Within DFT (PBEsol), CoRuSi4 (space group #166) (at 10 GPa) is found to have a volume of 13.0 Å³ per atom.
Within MACE-MPA-0 (machine-learned potential), filled skutterudite As12Fe4La is found to have a volume of 17.0 Å³ per atom.
Within PET-OMAD-S (machine-learned potential), N2NbZr (space group #187) is found to have a volume of 11.0 Å³ per atom.
Within LAK, ordered HgS0.5Se0.5 (space group #156) (-3.6% equibiaxial strain in (0001)) is found to have a volume of 28.3 Å³ per atom.
LaO7ScSi2 (space group #5) (at 12 GPa) was studied in SevenNet-0 (machine-learned potential), where its volume equals 11.9 Å³ per atom.
Within DFT (PBEsol), TiMoN2 (space group C2/m) (-0.8% biaxial strain in the (100) plane) is found to have a volume of 9.5 Å³ per atom.
As measured, GaInO3 (P63/mmc) has a volume of 11.42 Å³/atom (diffraction). Within DFT (PBE), hexagonal GaInO3 (space group #194) is found to have a volume of 12.1 Å³ per atom.
BInP2 (space group #164) was studied in r2SCAN meta-GGA, where its volume equals 17.3 Å³ per atom.
In experiments on unstrained Ba2ClCuO2 (R-3m), the volume is 24.99 Å³/atom (diffraction). Within PET-OMat-S (machine-learned potential), Ba2ClCuO2 (space group #166) (+1% equibiaxial strain in (0001)) is found to have a volume of 26.2 Å³ per atom.
GeSi2O6 (space group C222) (+2.4% biaxial strain in the (001) plane) was studied in DFT (PBE), where its volume equals 15.1 Å³ per atom.
In the lab, NbN (Fm-3m) shows a volume of 10.50 Å³/atom (diffraction). NbN (space group I41md) was studied in DFT (PBEsol), where its volume equals 10.7 Å³ per atom.
Within DFT (PBE), Ge2O6SnZr (space group #225) is found to have a volume of 13.9 Å³ per atom.
MgO4Y2 (space group #139) (at 4 GPa) was studied in DFT (PBEsol), where its volume equals 11.5 Å³ per atom.
Within DFT (PBEsol), As2MgSn (space group #156) is found to have a volume of 27.6 Å³ per atom.
In experiments on SrTiO3 (Pm-3m), the volume is 11.85 Å³/atom (diffraction). Within TPSS, cubic strontium titanate is found to have a volume of 12.1 Å³ per atom.
ordered WS0.5Se0.5Te (space group #156) (+3% equibiaxial strain in (0001)) was studied in SevenNet-0+D3(BJ) (machine-learned potential), where its volume equals 22.4 Å³ per atom.